Computed values

Crystal  Space group  System  Method  Remark  Result  measured
γ-CuI  F-43m  -  HSE06 hybrid DFT  without LO-TO splitting  ω_max(Γ) 122 cm^-1  highest zone-centre phonon 133 cm⁻¹ (single crystal, 80 K, Raman)
3R-moly disulfide  -  +2% uniaxial strain along [1-100], other dimensions held  GFN1-xTB (tight binding)  doubtful: it relaxed to a cell whose proportions differ from the given one's by over 8%  lowest zone-center optical phonon frequency (negative if imaginary) 232.4 cm^-1  -
orthorhombic Pt3Rh  Cmmm  -  DFT-LDA  -  electronic density of states near the Fermi level (within about 0.2 eV) 1.764 states/eV per atom; mean Fermi velocity ⟨vF⟩ 3.482 10⁵ m/s  -
trigonal BaSr2Bi2  P-3m1  -  GLLB-SC  -  average electron effective mass 0.42 mₑ  -
BaLaIr2Ge2  P4mm  -  DFT (PBEsol)  -  atomic volume 22.9 Å3/atom  -
orthorhombic Nb2Mo3Si  Cmmm  -  HISS  -  atomic volume 15.6 Å3/atom  -
rhombohedral Li2CuRh3S6  R-3  -  DFT (PBEsol)  -  Voigt–Reuss–Hill shear modulus 33.63 GPa; aggregate Young's modulus Y (VRH) 90.27 GPa; frequency of the highest optical mode at Γ in the computed cell 388.5 cm^-1; ν (Hill average) 0.342; longitudinal wave velocity of the polycrystalline aggregate 5.112 km/s; transverse acoustic velocity vT in polycrystalline form 2.504 km/s  -
cubic VW  Fd-3m  +1.5% biaxial strain in the (111) plane  PET-OMat-S (machine-learned potential)  -  atomic volume 15.0 Å3/atom  -